Crystal & Symmetry & System & expt. & Method & Remark & Result \\
\hline
3R-MoSSe & R3m & (0001)-plane biaxial strain: +0.75% & MoSSe (Janus 1H monolayer, P3m1): optical gap 1.75 eV (monolayer, 77 K, photoluminescence) & rev-vdW-DF2 & - & calculated band gap 0.76 eV \\
Mg4InNbO8 & F-43m & - & - & r2SCAN & doubtful & mean electron mass 3.49 m_e \\
cubic MgHfPtZn & F$\bar{4}$3m & 10 GPa & - & PBEsol & - & density of states within about 0.2 eV of the Fermi level 0.413 states/eV per atom; mean Fermi velocity 4.153 10⁵ m/s \\
hexagonal indium oxide (In$_{2}$O$_{3}$) & P6$_{3}$/mmc & - & In2O3 (Ia-3): optical gap 3.7 eV & HSE06 & - & calculated smallest direct gap 2.668 eV \\
cubic MgCd$_{2}$Nd & Fm$\bar{3}$m & - & - & PBEsol & - & density 6.896 g/cm³; mean distance to the nearest neighbour 3.133 Å; lattice constant a 7.236 Å; mean distance from Mg to its 8 nearest neighbours 3.133 Å; mean distance from Cd to its 8 nearest neighbours 3.133 Å \\
rhombohedral BiRhF$_{6}$ & R$\bar{3}$ & - & - & r2SCAN & - & energy of formation -2.16 eV/atom \\
monoclinic GeZr$_{2}$O$_{6}$ & Cm & - & - & PBEsol & - & lowest optical phonon at the zone centre (negative if imaginary) 113.1 cm⁻¹; mean electronic relative permittivity 4.722; long-wavelength refractive index (mean over directions) 2.173 \\
monoclinic Na$_{2}$Hf$_{2}$O$_{5}$ & C2/m & +1.5% [100] uniaxial strain, lateral dimensions fixed & - & r2SCAN & - & mean distance to the nearest neighbour 2.017 Å; shortest distance from O to its first shell of neighbours 1.875 Å; longest distance from O to its first shell of neighbours 2.625 Å \\
Ba4PC & P2/m & - & - & PBEsol & - & volume 42.5 Å³/atom \\
rhombohedral ZrMoS$_{4}$ & R3m & - & - & GFN1-xTB (tight binding) & doubtful: it relaxed to a cell whose proportions differ from the given one's by over 8% & bulk modulus 52 GPa \\
rhombohedral Pb$_{3}$PtS$_{7}$Te & R3m & - & - & MS-PBEl & - & mean electron mass 0.82 m_e \\
tetragonal Mg$_{2}$La$_{2}$Pd & I4/mmm & under biaxial strain of +3% in the (001) plane, other dimensions fixed & - & r2SCAN & - & mean distance to the nearest neighbour 3.174 Å; shortest distance from Pd to its first shell of neighbours 3.177 Å; longest distance from Pd to its first shell of neighbours 3.177 Å \\
orthorhombic Hf$_{4}$Nb$_{4}$InSn & Cmmm & - & - & mBEEF & doubtful: it includes the strain energy of another functional's geometry & energy of formation -0.18 eV/atom \\
orthorhombic Sc$_{2}$GaP & Cmcm & (001)-plane biaxial strain: +1% & - & r2SCAN+D3(BJ) & - & volume 19.3 Å³/atom \\
hexagonal La$_{2}$Pd$_{2}$GaAs & P$\bar{6}$m2 & - & - & vdW-DF3-opt2 & - & density of states within about 0.2 eV of the Fermi level 0.783 states/eV per atom \\
monoclinic Cs$_{2}$CaCd$_{2}$S$_{4}$ & C2/m & -1.2% [100] uniaxial strain & - & MACE-MPA-0 (machine-learned potential) & - & volume 30.1 Å³/atom \\
orthorhombic MgZnLa$_{4}$N$_{4}$ & Cmmm & - & - & HSE06 & doubtful: the cell and its end members may not have kept one structure & energy of mixing from MgLa2N2 and ZnLa2N2 in the I4/mmm structure 7.679 meV/atom \\
monoclinic Zn$_{2}$TeSe & Cm & - & - & r2SCAN & - & hole mass (harmonic mean over directions) 0.389 m_e; shear modulus (Hill average) 6.79 GPa; Young's modulus (Hill average) 18.61 GPa; highest zone-centre vibration of the computed cell 233.2 cm⁻¹; energy of mixing from ZnSe and ZnTe in the I4/m structure 21.46 meV/atom; Poisson's ratio (Hill average) 0.371 \\
tetragonal SnGe$_{3}$ & I$\bar{4}$2d & - & - & PET-OMAD-S (machine-learned potential) & - & lowest optical phonon at the zone centre (negative if imaginary) 51.98 cm⁻¹ \\
Ag2HgSiSe3Te & Cm & -0.75% biaxial strain in the (001) plane & - & r2SCAN & - & volume 27.0 Å³/atom \\
orthorhombic SnSi$_{3}$ & Cmcm & - & - & GLLB-SC & - & calculated band gap 0.53 eV \\
MoW3N4 & Amm2 & - & - & PBEsol & - & bulk modulus 395 GPa \\
monoclinic CsRb$_{5}$Au$_{2}$Br$_{4}$ & C2/m & (001)-plane biaxial strain: -1% & - & r2SCAN+D4 & - & energy relative to the unstrained cell 0.397 meV/atom; mean in-plane stress, positive in tension -0.151 GPa \\
cubic Cu$_{7}$Si & Fm$\bar{3}$m & - & - & r2SCAN & - & phonon-limited resistivity at 300 K 6.3 μΩ cm \\
NaHS & P21/m & - & NaHS (II, R-3m): formation enthalpy -56.5 kcal/mol & PBEsol & - & energy of formation -0.71 eV/atom \\
La5P4As & Immm & - & - & SevenNet-l3i5 (machine-learned potential) & - & shear modulus (Hill average) 36.79 GPa; Young's modulus (Hill average) 94.38 GPa; Poisson's ratio (Hill average) 0.283; longitudinal speed of sound in a polycrystal 4.790 km/s; transverse speed of sound in a polycrystal 2.636 km/s; elastic Debye temperature 288.0 K \\
trigonal Y$_{3}$AsS$_{2}$ & P$\bar{3}$m1 & - & - & PET-OMat-S (machine-learned potential) & - & shear modulus (Hill average) 45.55 GPa; Young's modulus (Hill average) 116.0 GPa; elastic constant C11 143.8 GPa; elastic constant C12 47.20 GPa; elastic constant C13 65.45 GPa; elastic constant C33 123.8 GPa \\
monoclinic Cs$_{3}$RbAu$_{2}$Bi$_{2}$ & Pm & - & - & PBEsol & doubtful & mean electronic relative permittivity 8.384; long-wavelength refractive index (mean over directions) 2.896 \\
trigonal RbSrSbCl$_{6}$ & P312 & - & - & PBEsol & doubtful & hole mass (harmonic mean over directions) 4.286 m_e \\
tetragonal WAl & I4$_{1}$/amd & - & - & AM05 & - & volume 14.8 Å³/atom \\
tetragonal Nb$_{3}$Ru$_{4}$Al & I4/mmm & - & - & SevenNet-0 (machine-learned potential) & - & energy of formation -0.40 eV/atom \\
Mg2PbSiAs4 & I-4 & - & - & r2SCAN+SOC & - & energy of formation -0.34 eV/atom \\